Calculated properties

compound & space group & case & method & remark & magnetization M [μB/atom] & observed \\
\hline
Ni₉In₂Sb & P3̄m1 & - & DFT (LDA) & - & 0.00 & - \\
quaternary Heusler MnCoNiSn & - & - & DFT (PBEsol) & - & 1.19 & saturation moment per atom = 1.2 μB (5 K, magnetisation isotherm to 50 kOe) \\
NaNiO₂ (sodium nickelate) & P2₁/c & - & DFT (LDA) & - & 0.25 & - \\
TiV₂CN₂ & P3m1 & - & DFT (PBEsol) & - & 0.10 & - \\
WNi₃ & Pm3̄m & - & revTPSS & - & 0.46 & - \\
La₂CrMoO₈ & C2 & +3% [001] uniaxial strain & DFT (r2SCAN) & - & 0.17 & - \\
CaGd2InS & P4/mmm & - & DFT (r2SCAN) & not the ground state & 2.96 & - \\
Zr₂Co & I4/mmm & - & DFT (LDA) & - & 0.00 & - \\
PdNi₂Ga & P4/mmm & - & DFT (PBEsol) & - & 0.18 & - \\
Ni4Cu3 & R3 & on the lattice of Pt4Cu3 & DFT (LDA) & - & 0.25 & - \\
SrIrFeGe₂ & F222 & - & DFT (LDA) & - & 0.16 & - \\
Zn₃CoN & P4/mmm & - & DFT (LDA) & - & 0.09 & - \\
Mo₄Se₇S & Cm & at the lattice parameters of Zr₄Se₇S & DFT (LDA) & - & 0.01 & - \\
FeCd₃Se₄ & P4̄2m & - & hybrid DFT (HSE06) & - & 0.00 & - \\
Hf₂VS₂Se₄ & P3m1 & at the lattice parameters of Hf₂ZrS₂Se₄ & rVV10 & - & 0.12 & - \\
ErInCu₄ & F4̄3m & - & mBEEF & - & 0.49 & - \\
NiC₂N₂Se₂ & C2/m & - & LDA+U & - & 0.29 & - \\
Ni₂GeO₄ (nickel germanate) & Fd3̄m & (001) biaxial strain, ε = -2% & PBEsol0 & - & 0.57 & - \\
CrC₂ & P6/mmm & - & SCAN & not the ground state & 0.79 & - \\
Heusler HfCo₂Ga & - & -1% [111] uniaxial strain & DFT (PBEsol) & - & 0.25 & unstrained HfCo2Ga (Fm-3m): saturation moment per atom = 0.15 μB \\
CrAu₅ & Cmmm & at the lattice parameters of WAu₅ & BLYP & - & 0.68 & - \\
L10 CoPt & P4/mmm & - & DFT (PBEsol) & - & 1.10 & net moment = 1.2 μB/atom \\
MgVO3 & Cmcm & +1.6% biaxial strain in the (100) plane & DFT (PBEsol) & - & 0.20 & - \\
CuNiGe3O8 & Cm & -0.75% biaxial strain in the (100) plane & r²SCAN+rVV10 & - & 0.23 & - \\
BaCo₂Sb₂ & I4/mmm & - & HISS & doubtful: it relaxed to a cell whose proportions differ from the given one's by over 8% & 0.77 & - \\
Cs2KMoF6 & Fm-3m & - & r²SCAN+D3(BJ)-ATM & - & 0.30 & - \\
Mn₂CoAl & P4mm & - & DFT (r2SCAN) & doubtful: a reported test of magnetic order or of stability may not show what is said of it & 1.94 & Mn2CoAl (inverse Heusler, F-43m): saturation moment per atom = 0.5 μB \\
ilmenite nickel titanium oxide & R3̄ & +1.5% [11̄00] uniaxial strain & DFT (PBEsol) & not the ground state & 0.40 & unstrained NiTiO3 (R-3): saturation moment per atom = 0.446 μB (in a saturating field, 1.5 K, pulsed-field magnetisation) \\
BaIrSnO₆ & P312 & - & DFT (PBEsol) & not the ground state & 0.30 & - \\
Hg5MnSe2Te4 & P3m1 & - & DFT (LDA) & not the ground state & 0.41 & - \\
VSe₂ (vanadium diselenide) & R3̄m & - & rev-vdW-DF2 & - & 0.22 & - \\
ilmenite-type sodium manganese trichloride & - & (112̄0) biaxial strain, ε = -3% & optB86b-vdW & - & 1.00 & - \\